DFT results

With PBEsol, we obtain for CsCl-type silver fluoride ((001) biaxial strain, ε = +2%) a mean atomic volume of 13.1 Å³ per atom. As measured, unstrained AgF (Fm-3m) has a volume of 14.89 Å³/atom (diffraction). Calculations on GeSiCSn (Pmm2, #25) with r2SCAN yield a mean atomic volume of 18.1 Å³ per atom. Calculations on NaLaSn2O6 (Fm-3m, #225) (at 12 GPa) with PET-MAD-S 1.6 (machine-learned potential) yield a mean atomic volume of 12.3 Å³ per atom. Calculations on zinc metastannate (ZnSnO3) (C2/m, #12) with rigid-ion Morse (force field) yield a mean atomic volume of 12.1 Å³ per atom. Calculations on GdOs4B4 (P42/n, #86) with PBE+U yield a mean atomic volume of 12.8 Å³ per atom. With PBEsol, we obtain for rock-salt GeSe (Fm-3m) a mean atomic volume of 21.4 Å³ per atom. In the lab, GeSe (Pnma) shows a volume of 22.57 Å³/atom (diffraction). With PET-OMAD-S+D3(BJ) (machine-learned potential), we obtain for Bi4Te2Se (R-3m, #166) a mean atomic volume of 30.5 Å³ per atom. Calculations on Mg3Ir (P63/mmc, #194) ((0001) biaxial strain, ε = +1.5%) with PBEsol yield a mean atomic volume of 18.7 Å³ per atom. Measurements on unstrained Mg3Ir (P63/mmc) find a volume of 18.43 Å³/atom (diffraction). With GFN1-xTB (tight binding), we obtain for SnSi2Ge3 (P3m1) (-1% uniaxial strain along [1-100]) a mean atomic volume of 24.8 Å³ per atom. With PBE, we obtain for Li4Nb3Mn3Te2O16 (Cm, #8) (uniaxial [010] strain of -1.2%) (remark: not the ground state) a mean atomic volume of 12.5 Å³ per atom. Calculations on GeSi2O6 (C2, #5) with PET-MAD-S 1.6 (machine-learned potential) yield a mean atomic volume of 13.0 Å³ per atom. With PET-OMat-S (machine-learned potential), we obtain for CsFe2Se3 (Cmcm) (remark: not the ground state) a mean atomic volume of 28.6 Å³ per atom. With PBE+D3(BJ), we obtain for Hf3ZrS6Se2 (Cm) (-2.4% biaxial strain in the (100) plane) a mean atomic volume of 21.4 Å³ per atom. Calculations on TaMoSn2S8 (Pmm2, #25) with r²SCAN+D3(BJ) yield a mean atomic volume of 21.1 Å³ per atom. With revPBE, we obtain for Pb3HgMgTe5 (R3m, #160) (at 4 GPa) a mean atomic volume of 30.8 Å³ per atom. Calculations on BVO4 (I-4, #82) with PET-MAD-S 1.6 (machine-learned potential) yield a mean atomic volume of 13.5 Å³ per atom.